DFT results

According to WC, a (11-20)-oriented Li3AgPCl surface (space group R3m) (7.1-Å-thick slab) has an E_vac − E_CBM of 2.63 eV. At the GGA-PBEsol level, In3GaP2As2 (space group Cm) shows a shortest nearest-neighbor distance of 2.377 Å. According to MACE-MPA-0 (machine-learned potential), a (100)-oriented RuIr6 surface (space group C2/m) (8.5-Å-thick slab) has a γ_surf of 3.07 J/m^2. According to HSE06@PBE, the (100) surface of Ga3Al2P2As3 (space group Imm2) (8.0 Å film) has a computed smallest valence-to-conduction band gap at the same k-point of 1.875 eV. According to GGA-PBE, In (space group R-3m) has a DOS within ~0.2 eV of EF of 0.504 states/eV per atom and a Fermi velocity averaged over the Fermi surface of 11.72 10⁵ m/s. At the r²SCAN level, a (001)-oriented rock-salt ScN surface (space group Fm-3m) (15.8-Å-thick slab) shows an E_vac − E_CBM of 3.36 eV. At the GGA-PBEsol level, the (11-20) surface of CuInPI (space group R3m) (18.6 Å film) shows an ionisation energy of 4.69 eV. At the PET-OMat-S (machine-learned potential) level, Ga(Si) in SiSn (space group R-3m) (1-in-14 replacement) shows a substitution energy of -0.07 eV. According to GGA-PBE, chalcopyrite CdGeAs2 (space group I-42d) has a stiffness matrix element C44 of 35.64 GPa, a Poisson's ratio (Hill) of 0.283, an aggregate compressional wave velocity VP of 4.116 km/s, a S-wave velocity of the polycrystalline material of 2.265 km/s and a Debye temperature from elastic constants of 252.0 K. In the lab, it shows a C44 of 42.1 GPa (chalcopyrite, single crystal, 290 K, ultrasonic wave velocity), a Poisson's ratio of 0.315, a longitudinal speed of sound of 3.78 km/s and a Debye temperature of 241 K (calorimetric, specific heat). At the GGA-PBE level, a (110)-oriented D03 Fe3Si surface (7.8-Å-thick slab) (remark: doubtful: it includes the strain energy of another functional's geometry) shows a γ_surf of 2.23 J/m^2. At the GGA-PBEsol level, neutral Vac(Ti) (site 1 of 2) in Ti2Pt2GeSi (space group R3m) (24 atoms/cell) shows a computed largest energy gap near the Fermi level of 0.492 eV and a computed HOMO-LUMO energy gap ΔEHL of 0.000 eV. At the GGA-PBE level, a (010)-oriented CrSb2 surface (space group Pnnm) (3.4-Å-thick slab) (remark: not the ground state) shows a magnetization M of 1.36 μ_B/atom. At the GGA-PBE level, a (100)-oriented ZrCoH3 surface (space group Cmcm) (5.3-Å-thick slab) shows a γ_surf of 1.83 J/m^2. At the r²SCAN level, Si2GeN4 (space group Fd-3m) shows a formation energy per atom of -0.85 eV per atom. According to GGA-PBEsol, Ni(Co) (4-fold site) in spinel Co3S4 (doped with 16.7% nickel) has a unit-cell parameter a of 9.170 Å, an average nearest-neighbor distance at the 4-coordinate dopant site of 2.131 Å and a change in average atomic volume of 0.702 %. At the HSE level, a (110)-oriented diamond cubic Si surface (space group Fd-3m) (7.7 Å slab, dangling bonds saturated with H) shows an E_vac − E_CBM of 3.30 eV. At the LAK level, InHClF (space group Pmmm) (remark: doubtful: it includes the strain energy of another functional's geometry) shows a ΔE_mix vs. P4/mmm InHF2 and P4/mmm InHCl2 of -5.857 meV per atom. According to PBE+D4, BaGa2As2 (space group P21/c) has a computed smallest valence-to-conduction band gap at the same k-point of 1.292 eV. According to rSCAN, a (110)-oriented antifluorite Na2Se surface (19.4-Å-thick slab) has an ionisation energy of 4.87 eV. At the HSE06@PBE level, the (100) surface of Ga3AsP2 (space group Cmc21) (17.5 Å film) shows an ionisation energy of 5.52 eV. According to GGA-PBE, NaLiMgC2O6 (space group R3) has a density ρ of 2.468 g/cm3, a nearest-neighbor distance averaged over all atoms of 1.518 Å, a unit-cell parameter a of 4.888 Å, a c of 17.00 Å, a mean separation ⟨d⟩ between sodium and its 6 closest neighbors of 2.456 Å and a mean separation ⟨d⟩ between lithium and its 6 closest neighbors of 2.387 Å. According to PBE+D3(BJ), SnO (space group Pmn21) has a unit-cell parameter a of 3.351 Å, a b of 5.723 Å, a density ρ of 6.033 g/cm3, a nearest-neighbor distance averaged over all atoms of 2.153 Å and an average spacing between adjacent layers of 5.723 Å. Measurements on SnO (tetragonal, P4/nmm) find a density of 6.45 g/cm³ (298 K). According to GGA-PBE, Ge(Si) (site 2 of 4) in SiO2 (space group P1) (1-in-8 replacement) has a unit-cell parameter a of 5.003 Å, a b of 7.223 Å, a c of 7.232 Å, an average nearest-neighbor distance at the 4-coordinate dopant site of 1.767 Å and a change in average atomic volume of 1.472 %. According to GGA-PBE, the (10-10) surface of YAuSn (space group P63mc) (8.2 Å film) has a γ_surf of 1.21 J/m^2.